Calculated properties

DFT-PBEsol run on HfVGe (001) in P4/nmm, no. 129 finished: work function φ = 3.14 eV
DFT-r2SCAN run on Ti3Ta2MoB4 in Amm2, no. 38 finished: B_0 = 237 GPa
DFT-HSE06 run on KSr2Si4O10F in P2_1/c, no. 14 finished: computed VBM–CBM gap = 6.70 eV
r2SCAN+rVV10 run on Ag16Sn7ReTe8S16 (011) in Fmm2, no. 42 finished: specific surface energy = 0.45 J m-2
DFT-HSE06 run on NaTl7S8O24F8 in Cm finished: E_f = -1.55 eV atom⁻¹
the RPA on the volume (on r2SCAN's orbitals) run on Sc3SnB in Pm-3m, no. 221 finished: RPA atomic volume = 19.84 Å³ per atom [experiment: volume 19.10 Å³/atom (diffraction)]
DFT-r2SCAN run on ThAg2Cd (211) in Fm-3m, no. 225 finished: work function φ = 3.52 eV
DFT-PBEsol run on Nb36MnSi23 in Pmm2, no. 25 finished: B_0 = 206 GPa
DFT-r2SCAN run on TlSr12Cu11Sc12Se36 in Imm2, no. 44 finished: volumetric mass density = 5.33 g/cc, decomposition energy (negative if stable) = 45 meV per atom, cohesive energy per atom = 4.51 eV atom⁻¹
DFT-r2SCAN run on Ti2CrPd (001) in P4/mmm, no. 123 finished: E_ads(F) from r2SCAN = -2.399 eV
optB86b-vdW run on TiS3 in P21/m finished: exfoliation energy per unit area = 25.6 meV/Å^2
DFT-r2SCAN run on tephroite (manganese(II) orthosilicate) finished: volume per atom = 11.5 Å³ per atom [experiment: volume 11.62 Å³/atom (diffraction)]
the Wannier-Mott model (on r2SCAN's masses and permittivity) run on ilmenite-type ZnSnO3 in R-3 (remark: by the Wannier-Mott model) finished: computed exciton binding energy included in the optical gap = 0.17 eV
DFT-r2SCAN run on Ba3Ru2O9 in R-3m, (01-12) surface finished: specific surface energy = 0.59 J m-2
r2SCAN+rVV10 run on Hf3Te4 in P6_3/m, no. 176 finished: volumetric mass density = 8.63 g/cc, decomposition energy (negative if stable) = 15 meV per atom, cohesive energy per atom = 5.17 eV atom⁻¹, electronic DOS g(E_F) = 0.33 per eV per atom
PBEsol-1/2 run on Zn2AsN3 in Cmc2_1, no. 36 finished: PBEsol-1/2 band gap indirectness (E_dir − E_g) = 0.22 eV